First-principles data

compound, space group, case, functional, volume [Å³ per atom], measured
chalcopyrite CdSnSb2, -, -0.75% isotropic strain within the (001) plane, r2SCAN, 34.8, -
InAl2, No. 63, -, PET-MAD-S 1.6 (machine-learned potential), 20.0, -
PtBi2, No. 157, +2.4% isotropic strain within the (0001) plane, PBE, 27.7, unstrained PtBi2 (Pa-3): volume = 25.08 Å³/atom (diffraction)
CsAg3O2, No. 164, -, MACE-MPA-0 (machine-learned potential), 27.5, -